DFT results

At the HSE06+D3(BJ) level, Br4CdV [C2/m] shows an atomic volume of 26.2 Å3/atom.
According to HSE06 hybrid DFT, AgAl7La2 [P4mm] has a bulk modulus K of 77 GPa.
According to HISS, Cu3Mg2Si [R-3m] has an atomic volume of 14.3 Å3/atom.
According to DFT (PBEsol), Ca4SSe7Si2 [Pm] has an electron effective mass m* of 0.51 m0.
According to HSE06 hybrid DFT, Ga4NP2Sb [P3m1] has an atomic volume of 19.9 Å3/atom.
According to MACE-MPA-0 (machine-learned potential), Rb2NaTcO4 [I-4] (remark: without LO-TO splitting) has a maximum zone-center phonon frequency (no LO-TO splitting) of 728 1/cm.
According to MACE-MPA-0 (machine-learned potential), Na2InGaS4 [I-4] has an E_f of -0.93 eV atom⁻¹.
At the PET-OMat-S (machine-learned potential) level, VC [Cmcm] shows an atomic volume of 8.4 Å3/atom. In experiments on VC (Fm-3m), the volume is 9.14 Å³/atom (diffraction).
At the PET-OMat-S (machine-learned potential) level, Cd2HgMgTe4 [P2/m] (remark: without LO-TO splitting) shows a maximum zone-center phonon frequency (no LO-TO splitting) of 206 1/cm.
According to DFT-LDA, AlCuPd2 [I4/mmm] has an E_f of -0.66 eV atom⁻¹.
According to WC, wurtzite CdS [P63mc] has a calculated lowest direct bandgap of 1.060 eV. When it is measured, the band gap is 2.42 eV.
At the HSE06 hybrid DFT level, Ruddlesden-Popper barium orthostannate [I4/mmm] (+0.8% biaxial strain in the (001) plane) shows a calculated lowest direct bandgap of 4.666 eV.
At the r2SCANh level, AlAs4Ga2In [Pmm2] (+0.8% biaxial strain in the (001) plane) shows a calculated bandgap of 1.32 eV.
At the HSE06 hybrid DFT level, BaSb2SnZn [Cmc2_1] (at 1 GPa) shows a DOS near EF (about ±0.2 eV) of 0.086 states/eV per atom.
At the r2SCAN meta-GGA level, NiP [Cmcm] shows a DOS near EF (about ±0.2 eV) of 0.393 states/eV per atom and a mean Fermi velocity ⟨vF⟩ of 6.640 10⁵ m/s.
According to r2SCAN meta-GGA, CdCuFTe [P4/nmm] has an E_f of -0.94 eV atom⁻¹.
At the r2SCAN+SOC level, CaGaPt2Sr [Imm2] (-1.5% biaxial strain in the (010) plane) shows a DOS near EF (about ±0.2 eV) of 0.348 states/eV per atom.
According to r2SCAN meta-GGA, F6FeRb [R-3m] (remark: without LO-TO splitting) has a maximum zone-center phonon frequency (no LO-TO splitting) of 682 1/cm.
According to r2SCAN meta-GGA, HfMoP4Ta2 [P3m1] has a mass density of 9.895 g/cm³, a mean distance to the closest neighbouring atom of 2.512 Å, a lattice parameter along the a axis of 3.323 Å, a lattice parameter c of 13.34 Å and a ⟨dNN⟩ (Hf site, 6-fold coordination) of 2.643 Å.
At the DFT (PBEsol) level, Pd2ScZn3 [P4mm] shows a lowest q = 0 optical phonon frequency ν_opt (minus sign if imaginary) of 87.54 1/cm.
According to DFT (PBEsol), wolframite-type gallium tantalate (+2.4% biaxial strain in the (001) plane) has a strain-induced change in total energy of 12.83 meV per atom and a ⟨σ∥⟩ (tension positive) of 7.724 GPa.
According to DFT (PBEsol), B2 CoGa [Pm-3m] (+2% biaxial strain in the (111) plane) has an atomic volume of 11.8 Å3/atom. In the lab, unstrained CoGa (Pm-3m) shows a volume of 11.98 Å³/atom (diffraction).
According to r2SCAN+D3(BJ), barium fluorosilicate [Fm-3m] has an ε(0) of 4.4.
According to r2SCAN meta-GGA, Ta2Ti2CN [P-3m1] has an atomic volume of 13.1 Å3/atom.